Within r2SCAN+U, LiCu3Ti2O6 [C2/m, no. 12] (remark: without LO-TO splitting) is found to have a highest phonon wavenumber at q = 0 (without LO–TO splitting) of 740 cm⁻¹.
HfW2O8 [C2/c] was studied in HSE06, where its calculated Eg equals 4.4 eV.
Sc3O [P6_322, no. 182] was studied in r2SCAN, where its average volume per atom equals 18 Å³ per atom.
Within r2SCAN, LiSb3O8 [P2_1/c, no. 14] is found to have a D_calc of 6.10 g/cm3, an energy relative to the most stable decomposition products of -58 meV per atom and a cohesive energy per atom of 4.28 eV per atom.
HfSn(BO3)2 [P-1] (temperature: 300) was studied in r2SCAN, where its lattice thermal conductivity along the most conductive direction at 300 K (r2SCAN) equals 2.75 W/m-K, its mean κ_lat at 300 K with no phonon–isotope scattering (r2SCAN phonon BTE) equals 2.08 W/m-K, its 4ph scattering rate Γ_4ph normalised by the total rate for heat-carrying modes at 300 K (BTE with r2SCAN force constants) equals 15.2 %, its phonon mean free path at 50% cumulative lattice thermal conductivity at 300 K (BTE, r2SCAN) equals 14.1 nm, its r2SCAN phonon thermal conductivity in the a direction at 300 K from Boltzmann transport theory equals 2.23 W/m-K and its b-axis lattice thermal conductivity at 300 K from the Boltzmann transport equation with r2SCAN equals 2.52 W/m-K.
Ca4Y2Pb2CO [P4/mmm, no. 123] was studied in revTPSS, where its average volume per atom equals 23 Å³ per atom.
MgIn2SnN4(100) [Pmn2_1, no. 31] was studied in r2SCAN, where its surface energy per unit area equals 1.6 J m-2.
Na2Cu2TiSe4 [P4_2/mcm, no. 132] was studied in MPB, on r2SCAN+rVV10 with the gap of HSE06, where its minimum pitch between two waveguides at 1310 nm equals 1282 nm.
Within PBEsol, tungsten aluminum boride MAB phase is found to have an E_f of -0.3 eV per atom.
PtSbAs [Pca2_1, no. 29] (temperature: 300) was studied in HSE06 (remark: k-mesh untested), where its BTE-calculated κ_latt in the direction of easiest heat flow at 300 K (DFT-HSE06) equals 23.11 W/m-K, its isotopically pure mean κL at 300 K (HSE06, BTE) equals 22.84 W/m-K, its BTE-calculated a-axis lattice thermal conductivity κL at T = 300 K at the HSE06 level equals 22.64 W/m-K, its lattice thermal conductivity κb at 300 K from HSE06 BTE calculations equals 22.10 W/m-K and its c-axis lattice thermal conductivity at 300 K from the Boltzmann transport equation with HSE06 equals 23.11 W/m-K.
bismuth(III) telluride (Bi2Te3) [Fddd, no. 70] was studied in HSE06, where its average volume per atom equals 38 Å³ per atom. When Bi2Te3 (R-3m) is measured, the volume is 33.95 Å³/atom (diffraction).
Within r2SCAN+rVV10, MgGa2GeN4 [Pmn2_1, no. 31] is found to have an average volume per atom of 12 Å³ per atom.
Within HSEsol, CoFeSe2 [P-4m2, no. 115] is found to have an average volume per atom of 22 Å³ per atom.
Ti2NbC2N [Immm, no. 71] (spin-orbit: if heavy) was studied in r2SCAN, where its Allen–Dynes logarithmic average frequency equals 37.4 meV, its r2SCAN London penetration depth λL in the clean limit, including any SOC correction equals 40 nm, its ξ_clean (r²SCAN, incl. spin-orbit coupling correction, if any) equals 227 nm, its r2SCAN Fermi-surface spread of the superconducting gap Δk, including any spin-orbit correction equals 64 % and its electron–phonon coupling constant times mean square phonon energy (r2SCAN, including any spin–orbit correction) equals 1149 meV².
Sc4SeS3 [Pm-3m] was studied in r2SCAN, where its shear modulus equals 56 GPa and its Young modulus equals 141 GPa.
MnBe2Al4 [Cmcm, no. 63] was studied in r2SCAN, where its incompressibility equals 104 GPa.
Within r2SCAN+rVV10, Zn7Al2(Br2)2(OH)14Cl2F4 [P-1] is found to have an average volume per atom of 12 Å³ per atom.
Within r2SCAN, CaCuVO4(OH) [P212121] (remark: the magnetic order is undecided) is found to have a largest site-resolved magnetic moment of 0.69 Bohr magnetons, a net magnetization of 0.12 T and a ferromagnetic stabilization energy relative to the lowest competing magnetic order of 0.0 meV per magnetic atom.
Within r2SCAN, Fe2Pd [I4/mmm, no. 139] is found to have a magnetic moment per atom of 2.1 μ_B/atom.
Within r2SCAN+rVV10, K5InSe4 [Pmn2_1, no. 31] is found to have a magnetic moment per atom of 0.0 μ_B/atom.
Cu2Be13Te14 [P3m1, no. 156] was studied in r2SCAN+rVV10, where its E_f equals -0.4 eV per atom.
Within PBE0, beryllium chloride (BeCl2) [I-43m, no. 217] (remark: without LO-TO splitting) is found to have a highest phonon wavenumber at q = 0 (without LO–TO splitting) of 623 cm⁻¹.
SiSe2 [I-42d] was studied in r2SCAN+rVV10, where its D_calc equals 4.03 g/cm3, its energy relative to the most stable decomposition products equals -500 meV per atom and its cohesive energy per atom equals 3.91 eV per atom. Measurements on SiSe2 (phase not stated) find a density of 3.665 g/cm³ and a cohesive energy of 3.61 eV per atom (heats of formation).
ScFe [Pm-3m, no. 221] was studied in r2SCAN, where its calculated Eg equals 0.0 eV.
Within r2SCAN, TiMoSi4 [F222, no. 22] is found to have a shear modulus of 134 GPa and a Young modulus of 321 GPa.
antimony(III,V) oxide (SbO2) [Pbcn, no. 60] was studied in G0W0 from r2SCAN, where its quasiparticle band narrowing at the Fermi energy (G₀W₀ on top of r²SCAN) equals 0.00 %, its G0W0 occupied bandwidth (r2SCAN starting point) equals 12.02 eV and its G_0W_0(r²SCAN) QP spectral weight Z at the Fermi energy equals 0.64.
Ni3Rh8(11-1) [C2/m, no. 12] was studied in r2SCAN, where its WF equals 4.7 eV.
Within r2SCAN+rVV10, Hf2O3Se [P2_1, no. 4] (gap: HSE06, wavelength: 589, thickness: 500) is found to have a calculated Kane energy at the minimum direct band gap of 0.38 eV.
Within Meep, on r2SCAN with the gap of HSE06, Li8CuAg2AuSb4 [I-42m, no. 121] (gap: HSE06, wavelength: 365, period: 100, width: 30, height: 150) is found to have a wire-grid polarizer extinction ratio at 365 nm of 54.6 dB and an optical transmission through the wire-grid polarizer (WGP) at 365 nm of 58 %.
Within an independent-particle absorption spectrum (r2SCAN, shifted to HSE06's gap), Pb4HfTi3O12 [I4mm, no. 107] is found to have a calculated energy of the absorption threshold above the fundamental gap of 0.76 eV, a birefringence value (Δn) at λ = 589 nm of 0.015 and a refractive index at a wavelength of 589 nm of 2.38.
TiNb3C3 [Pm-3m, no. 221] was studied in PBEsol, where its E_f equals -0.6 eV per atom.
lead perrhenate (PbRe2O8) [P-3m1, no. 164] was studied in optB86b-vdW, where its average volume per atom equals 17 Å³ per atom. In experiments on PbRe2O8 (P31m), the volume is 15.33 Å³/atom (diffraction).